Simulation summary

When Nb₃VNi₂ (Fmm2, #42) is calculated with r2SCAN meta-GGA, the density is 8.27 g cm⁻³, the energy above the lowest-energy combination of other phases is 61 meV atom⁻¹, the cohesive energy Ec is 5.66 eV/atom and the D(EF) is 1.00 per eV per atom.
We ran optB86b-vdW on Pt3Zn2Ga (Pmmm) and found that its enthalpy of formation is -0.5 eV/atom.
We ran r2SCAN's bands fitted to HSE06's (with spin-orbit coupling) on Ba₂ZnSe₃ (Pnma, #62) (temperature: 300, bands: hse06, carriers: holes, doping: 19) and found that its input bandgap (HSE06+SOC) is 2.48 eV.
We ran r2SCAN+U on the Y₄Ni₃ZrO₁₄ (101̄1) surface (R3̄m, #166) (spin polarization neglected) (remark: may be polar) and found that its E_surf is 1.3 J m-2.
When GePoO₄ (I4₁/a, #88) is calculated with HSE06 hybrid DFT, the calculated band gap Eg is 4.4 eV.
When wurtzite GaP (temperature: 300) is calculated with Boltzmann equation in the hybrid HSE06, the κl,avg (HSE06, T = 300 K) is 114.0 W/mK, the lattice thermal conductivity along the least conductive direction at room temperature (BTE, HSE06) is 109.38 W/mK, the ratio of largest to smallest principal lattice thermal conductivity at room temperature from the phonon Boltzmann equation at the HSE06 level is 1.07, the mean ratio of phonon linewidth to phonon frequency at room temperature from the Boltzmann equation with HSE06 force constants is 0.50 % and the coherence fraction κC/κL at room temperature (HSE06, BTE) is 0.00 %. Experiment gives GaP (zincblende, F-43m) a thermal conductivity of 110 W/(m K) (298 K).
We ran HSE06+D3 on AgNO₃ (R3c, #161) and found that its mean atomic volume is 13 Å^3/atom. In experiments on AgNO3 (Pbca), the volume is 12.97 Å³/atom (diffraction).
When Fe₃Al₂B₂ (P2/m, #10) is calculated with r2SCAN meta-GGA, the density is 5.82 g cm⁻³, the energy above the lowest-energy combination of other phases is 13 meV atom⁻¹, the cohesive energy Ec is 5.08 eV/atom and the D(EF) is 0.24 per eV per atom.
We ran r2SCAN meta-GGA on MgScTi6N8 (Fm-3m) and found that its enthalpy of formation is -1.9 eV/atom.
When Bi12Ir15Sb5S16 (R3) is calculated with r2SCAN+rVV10, the mean atomic volume is 20 Å^3/atom.
When RaHfSe₃ (C2/m, #12) is calculated with r2SCAN+rVV10, the mean atomic volume is 29 Å^3/atom.
We ran strained cells' levels (r2SCAN, without spin-orbit coupling) on PbLaInTe₃ (Imm2, #44) (temperature: 600, bands: hse06, carriers: holes, doping: 19) and found that its hole deformation potential Ξh is 2.5 eV.
We ran r2SCAN+rVV10 on NaInBi (P4/nmm, #129) and found that its width of the energy window where the principal components of Re ε differ in sign is 0.47 eV, its chroma √(a*² + b*²) is 3, its CIE 1976 lightness (L*) is 73, its redness (a*) is 3, its colour coordinate b* is -1 and its minimum ħω_p over polarizations is 1.53 eV.
We ran r2SCAN's bands fitted to HSE06's (with spin-orbit coupling) on CdInGaSnO6 (R3) (temperature: 300, bands: hse06, carriers: electrons, doping: 19) and found that its input bandgap (HSE06+SOC) is 2.89 eV.
We ran Boltzmann equation in the hybrid HSE06, with Rh's mass set to 192.2 on CdRh₂Se₄ (Fd3̄m, #227) (temperature: 300, grain: 50, mass of: Rh, mass: 192.2) and found that its orientationally averaged κph at room temperature from the BTE with HSE06 force constants and an artificial mass for one element is 14.95 W/mK, its largest principal value of the HSE06 BTE lattice thermal conductivity tensor at room temperature after mass substitution on one element is 14.95 W/mK, its phonon thermal conductivity κph in the lowest-κ direction at room temperature, from the Boltzmann equation with the HSE06 hybrid functional and a modified mass for one element is 14.95 W/mK, its phonon thermal conductivity anisotropy (highest/lowest direction) at room temperature from the Boltzmann equation in HSE06, with mass substitution on one element is 1.00, its average κL without isotope scattering at room temperature (HSE06 BTE, one element's mass modified) is 15.27 W/mK and its mean relative phonon linewidth at room temperature (BTE, HSE06, one element's mass changed) is 0.58 %.
We ran DD-RSH-CAM with spin-orbit coupling on ZnBe₂O₃ (I4̄m2, #119) and found that its calculated band gap Eg is 6.9 eV.
When LiCa7Lu2BiS4F16 (I4mm) is calculated with r2SCAN+rVV10, the mean atomic volume is 15 Å^3/atom.
When CuGeSiAs₃ (Cc, #9) is calculated with HSE06 hybrid DFT, the calculated min. direct gap is 0.63 eV, the calculated fundamental gap including spin–orbit effects is 0.45 eV, the density is 5.04 g cm⁻³ and the energy above the lowest-energy combination of other phases is 3 meV atom⁻¹.
We ran HSE06 hybrid DFT on Ga4Ge3O12 (C2/m) and found that its calculated band gap Eg is 3.9 eV.
We ran r2SCAN meta-GGA on Cu (Fm-3m) and found that its magnetic moment is 0.0 μB/atom.
When K₆Mg₃As₄S₁₂ (P4̄3m, #215) is calculated with HSE06 hybrid DFT, the calculated min. direct gap is 2.64 eV, the density is 1.85 g cm⁻³ and the energy above the lowest-energy combination of other phases is 189 meV atom⁻¹.
We ran r2SCAN+rVV10 on Bi₂Te (P3̄m1, #164) and found that its enthalpy of formation is 0.0 eV/atom.
We ran HSE06 hybrid DFT on YGeSbTe₄ (Pnma, #62) and found that its calculated min. direct gap is 0.80 eV.
We ran GGA-PBEsol on Ta₄Al₂C₅ (P3̄m1, #164) and found that its density is 11.12 g cm⁻³, its energy above the lowest-energy combination of other phases is 67 meV atom⁻¹ and its D(EF) is 0.22 per eV per atom.
When the HfS (101̄2) surface (P6₃/mmc, #194) is calculated with r2SCAN meta-GGA (remark: perhaps lowered by a distortion), the E_surf is 0.9 J m-2.
We ran r2SCAN+rVV10 on AgTe₅ (Cmcm, #63) and found that its enthalpy of formation is 0.0 eV/atom.
When Th₃P₄ (I4̄3d, #220) (temperature: 600, bands: hse06, carriers: electrons, doping: 19) is calculated with r2SCAN's bands fitted to HSE06's (with spin-orbit coupling), the input bandgap (HSE06+SOC) is 0.51 eV.
We ran r2SCAN+rVV10 on NF₃ (P1̄, #2) and found that its density is 2.32 g cm⁻³, its energy above the lowest-energy combination of other phases is -494 meV atom⁻¹ and its cohesive energy Ec is 2.44 eV/atom.
We ran r2SCAN, for the best-conducting or the mean polarisation on Ba₃Ag₂ (R3̄, #148) and found that its lowest plasmon energy ħω_p (highest-conductivity or averaged polarization) is 4.57 eV.
When Ba₄PdAs₂ (I4̄2d, #122) (temperature: 600, bands: hse06, carriers: electrons, doping: 19) is calculated with strained cells' levels (r2SCAN, without spin-orbit coupling), the conduction-band deformation potential is 2.3 eV.
We ran r2SCAN+rVV10 on GeSe (R3̄m, #166) and found that its density is 5.28 g cm⁻³, its energy above the lowest-energy combination of other phases is -17 meV atom⁻¹ and its cohesive energy Ec is 3.62 eV/atom. As measured, GeSe (Pnma) has a cohesive energy of 642 kJ/mol (heats of formation). As measured, GeSe (orthorhombic, Pnma) has a density of 5.6 g/cm³ (298 K).
When CeB (Cmcm, #63) is calculated with r2SCAN+rVV10, the mean atomic volume is 20 Å^3/atom.